CrC3O6 in C2/c, monoclinic / r²SCAN+U+rVV10 / site magnetic moment (max.): 2.44 Bohr magnetons / magnetization: 0.00 T / energy of the lowest non-ferromagnetic order relative to the ferromagnetic state: -11 meV per magnetic atom
MoSbO4 in P-421m, tetragonal / r²SCAN+U / site magnetic moment (max.): 1.70 Bohr magnetons / magnetization: 0.00 T / energy of the lowest non-ferromagnetic order relative to the ferromagnetic state: -47 meV per magnetic atom
CdFe2Te4 in I-4 / HSE06 / site magnetic moment (max.): 3.71 Bohr magnetons / magnetization: 0.00 T
CoS2 in Pa-3, cubic / r2SCAN / site magnetic moment (max.): 1.05 Bohr magnetons / magnetization: 0.28 T / spin polarization ratio at the Fermi energy (absolute value): 100 % / energy of the lowest non-ferromagnetic order relative to the ferromagnetic state: 68 meV per magnetic atom [expt.: ordered moment = 0.9 μB (pyrite, for Co, 2 K), saturation moment per atom = 0.27 μB (pyrite, given as unpaired electrons per Co, saturation magnetization)]
TiSc2Si in I4/mmm, tetragonal / r2SCAN / site magnetic moment (max.): 1.10 Bohr magnetons / magnetization: 0.00 T / spin polarization ratio at the Fermi energy (absolute value): 0.00 % / energy of the lowest non-ferromagnetic order relative to the ferromagnetic state: -57 meV per magnetic atom
RuBaKH6 in I-4m2, tetragonal / r2SCAN (remark: the magnetic order is undecided) / site magnetic moment (max.): 0.50 Bohr magnetons / magnetization: 0.09 T / energy of the lowest non-ferromagnetic order relative to the ferromagnetic state: 0.0 meV per magnetic atom
Al6CuRu16Mn6V2Si in Fm-3m, cubic / r2SCAN / site magnetic moment (max.): 2.96 Bohr magnetons / magnetization: 0.00 T / spin polarization ratio at the Fermi energy (absolute value): 0.00 % / energy of the lowest non-ferromagnetic order relative to the ferromagnetic state: -79 meV per magnetic atom
Co2BaGe2 in I4/mmm, tetragonal / r2SCAN / site magnetic moment (max.): 1.30 Bohr magnetons / magnetization: 0.00 T / spin polarization ratio at the Fermi energy (absolute value): 0.00 % / energy of the lowest non-ferromagnetic order relative to the ferromagnetic state: -25.6 meV per magnetic atom
CrTa17N9 in Cm / r2SCAN / site magnetic moment (max.): 2.37 Bohr magnetons / energy of the lowest non-ferromagnetic order relative to the ferromagnetic state: -24 meV per magnetic atom
AlFeSb in P4/nmm, tetragonal / r²SCAN+rVV10 / site magnetic moment (max.): 2.20 Bohr magnetons / magnetization: 0.00 T / spin polarization ratio at the Fermi energy (absolute value): 0.00 % / energy of the lowest non-ferromagnetic order relative to the ferromagnetic state: -71 meV per magnetic atom
FeTaAs2 in Pnma, orthorhombic / r²SCAN+rVV10 / site magnetic moment (max.): 2.80 Bohr magnetons / magnetization: 0.49 T / spin polarization ratio at the Fermi energy (absolute value): 35 % / energy of the lowest non-ferromagnetic order relative to the ferromagnetic state: 10.7 meV per magnetic atom
AlMn3LaN4 in P42/m, tetragonal / r2SCAN / site magnetic moment (max.): 3.43 Bohr magnetons / magnetization: 0.00 T / spin polarization ratio at the Fermi energy (absolute value): 0.00 % / energy of the lowest non-ferromagnetic order relative to the ferromagnetic state: -340 meV per magnetic atom